First-principles data

| crystal | space group | system | theory | remark | highest phonon wavenumber at q = 0 (without LO–TO splitting) [cm-1] | experiment |
|---|---|---|---|---|---|---|
| hexagonal MoSnS₄ | P6̄m2 | - | vdW-DF-C09 | without LO-TO splitting | 424 | - |
| orthorhombic PdIrGeSi | Pmn2₁ | - | PET-OMat-S (machine-learned potential) | without LO-TO splitting | 377 | - |
| tetragonal Cd₃F₂Br₄ | I4/mmm | - | SevenNet-0 (machine-learned potential) | without LO-TO splitting | 423 | - |
| cubic perovskite lead titanate | - | - | GGA-PBEsol | without LO-TO splitting | 487 | PbTiO3 (tetragonal perovskite, P4mm): highest zone-centre phonon = 626.8 cm⁻¹ (ceramic, 300 K, unpolarised Raman) |
| rhombohedral Ag₃SBr (silver sulfide bromide) | R3 | - | PET-MAD-S 1.6 (machine-learned potential) | without LO-TO splitting | 275 | - |
| YPt2AlP | P4/nmm | - | GGA-PBEsol | without LO-TO splitting | 371 | - |
| trigonal ZnMg₂O₃ | P3̄m1 | - | GGA-PBE | without LO-TO splitting | 600 | - |
| HfZr2VO8 | Pmm2 | - | PET-OMat-S (machine-learned potential) | without LO-TO splitting | 663 | - |
| trigonal ZnHgOS | P3m1 | - | MACE-MPA-0 (machine-learned potential) | without LO-TO splitting | 392 | - |
| rhombohedral bismuth selenide | R3̄m | (0001) plane strained biaxially by +3% | PBE+D3(BJ) | without LO-TO splitting | 168 | unstrained Bi2Se3 (R-3m): highest zone-centre phonon = 172.5 cm⁻¹ (Raman) |
| delafossite CuInO2 | R-3m | -1% uniaxial strain along [0001] | PET-OMat-S+D3(BJ) (machine-learned potential) | without LO-TO splitting | 658 | unstrained CuInO2 (3-layer polytype, R-3m): highest zone-centre phonon = 678 cm⁻¹ (powder, Raman) |
| CdHgS2 | R3m | - | PET-MAD-S 1.6 (machine-learned potential) | without LO-TO splitting | 289 | - |
| rhombohedral In₂Co₃ | R3̄m | - | PET-OMat-S (machine-learned potential) | without LO-TO splitting | 249 | - |
| hexagonal GaInS₂ | P6₃mc | - | PBE+D3 | without LO-TO splitting | 320 | - |
| wurtzite cadmium sulfide | - | (0001) plane strained biaxially by -2.4% | DFT-LDA | without LO-TO splitting | 313 | CdS (F-43m): highest zone-centre phonon = 246 cm⁻¹ (film, 4.1 nm, 100 K, in situ resonant Raman) |
| orthorhombic AgCuS (silver copper sulfide) | Cmcm | (001) plane strained biaxially by +1.5% | GGA-PBEsol | doubtful: it relaxed to a cell whose proportions differ from the given one's by over 8%; without LO-TO splitting | 295 | - |